rhombohedral AgAuCd₂Bi₂ (R3m), -0.5% (0001) biaxial strain | GGA-PBE | V/N 26.4 Å³ per atom
tetragonal Pb₂HfSnO₆ (P4/mmm) | GGA-PBE | V/N 14.1 Å³ per atom
4H-SiC, +2.4% (0001) biaxial strain | WC | V/N 10.8 Å³ per atom; vs measured: unstrained SiC (R3m): volume 10.35 Å³/atom (diffraction)
tetragonal MgScSe₂I (I4̄m2) | LDA | V/N 28.0 Å³ per atom
GaAlN2 (Pmn21), +1.6% biaxial strain in the (001) plane | GGA-PBE | V/N 11.5 Å³ per atom
CsTlTiF6 (P3m1), -2% uniaxial strain along [11-20] | GGA-PBEsol | V/N 17.8 Å³ per atom
orthorhombic ordered InP₀.₂₅As₀.₇₅ (Cmm2) | PET-OMAD-S+D3(BJ) (machine-learned potential) | V/N 26.7 Å³ per atom
orthorhombic ordered Cd₀.₅Zn₀.₅F₂ (Cmmm) | GGA-PBEsol | V/N 13.4 Å³ per atom